First-principles data

Formula & Symmetry & Case & Theory & Remark & Result & expt. \\
\hline
monoclinic NaFeO2 & C2/m & (001) plane strained biaxially by +1% & PBEsol+U & - & total magnetic moment per atom 0.00 μB per atom & unstrained NaFeO2 (R-3m): saturation moment per atom = 1.25 μB (in a saturating field, pulsed-field magnetization to 25 T) \\
monoclinic HfZrTi2Se8 & Pm & - & MACE-MPA-0+D3(BJ) (machine-learned potential) & - & cell volume per atom 21.2 A^3/atom & - \\
orthorhombic Al2TaNbO8 & Immm & - & DFT (PBEsol) & - & orientationally averaged effective hole mass (harmonic average) 1.643 m_e & - \\
monoclinic MgZnSi2N4 & Pc & at 10 GPa & DFT (PBEsol) & - & orientationally averaged effective hole mass (harmonic average) 1.108 m_e & - \\
hcp Pd & P6_3/mmc & at 4.5 GPa & r2SCAN meta-GGA & - & density of states within about 0.2 eV of the Fermi energy 2.202 states/eV per atom; average v_F 2.425 10⁵ m/s & - \\
monoclinic PdAs2 & C2/c & - & DFT (PBE) & - & calculated lowest direct bandgap 0.500 eV & - \\
orthorhombic NbW2Si6 & Fmmm & +2% axial strain along [001] at fixed cross-section & CHGNet 0.3.0 (machine-learned potential) & - & strain energy E_s 3.992 meV per atom; longitudinal stress in uniaxial tension (+) or compression (−) 4.422 GPa & - \\
NbAl5 & P6322 & - & AM05 & - & formation energy -0.21 eV per atom & - \\
orthorhombic PdAgSn8 & C222 & - & revPBE & - & formation energy -0.05 eV per atom & - \\
L10 NiFe & - & - & DFT-LDA & - & density of states within about 0.2 eV of the Fermi energy 0.680 states/eV per atom; average v_F 4.145 10⁵ m/s; degree of spin polarisation around E_F -22.74 %; largest on-site spin moment 2.425 μ_B & Fe0.5Ni0.5 (alloy, Fm-3m): ordered moment = 2.54 μB (single crystal, for Fe, 300 K, disordered, neutron scattering) \\
Nb2CS MAX phase & P6_3/mmc & - & DFT (PBEsol) & - & density of states within about 0.2 eV of the Fermi energy 0.416 states/eV per atom & - \\
α-GaN & - & (11-20) plane strained biaxially by +0.8% & DFT-LDA & - & calculated E_g 1.81 eV & unstrained GaN (P63mc): band gap = 3.44 eV (direct) \\
monoclinic Pb4GeSn3 & Cm & - & DFT (PBEsol) & - & density of states within about 0.2 eV of the Fermi energy 0.180 states/eV per atom & - \\
tetragonal RbCuTe & P4/nmm & (001) plane strained biaxially by +1% & r2SCAN+D3(BJ) & - & lowest q = 0 optical phonon frequency ν_opt (minus sign if imaginary) -54.27 1/cm & - \\
tetragonal AgBiCrMoO8 & I-4 & (110) plane strained biaxially by -1% & DFT (PBE) & - & cell volume per atom 13.4 A^3/atom & - \\
monoclinic Hf2TiVO8 & C2/m & (001) plane strained biaxially by -2.4% & r2SCAN meta-GGA & - & calculated E_g 0.48 eV & - \\
L12 Pd3Fe & Pm-3m & - & DFT-LDA & - & density of states within about 0.2 eV of the Fermi energy 1.075 states/eV per atom; average v_F 2.679 10⁵ m/s; degree of spin polarisation around E_F -49.17 %; largest on-site spin moment 3.229 μ_B & ordered moment = 2.7 μB (Cu3Au type, for Fe) \\
orthorhombic AlW2 & Fmmm & - & MACE-MPA-0 (machine-learned potential) & without LO-TO splitting & highest Γ-point phonon frequency 281 1/cm & - \\
monoclinic InVN2Cl2 & Cm & - & PBE+rVV10L & doubtful & average electron effective mass 8.49 m_e & - \\
Co4B3 & C2/c & at 2.5 GPa & DFT (PBEsol) & - & calculated E_g 0.00 eV & - \\
orthorhombic HfWTi2O8 & C222 & (001) plane strained biaxially by +1% & PET-OMat-S (machine-learned potential) & - & cell volume per atom 13.0 A^3/atom & - \\
YIn2AlO6 & R3 & +1.6% uniaxial strain along [0001] & DFT (PBEsol) & - & average electron effective mass 0.30 m_e & - \\
Ru4Pt & P-3m1 & - & PET-OMat-S (machine-learned potential) & - & lowest q = 0 optical phonon frequency ν_opt (minus sign if imaginary) 30.71 1/cm & - \\
cubic In3GaP4 & P-43m & - & B3LYP & - & calculated lowest direct bandgap 1.769 eV & In0.75Ga0.25P (P63mc): band gap = 1.6 eV (nanostructure, 10 K, photoluminescence assigned to band-to-band emission) \\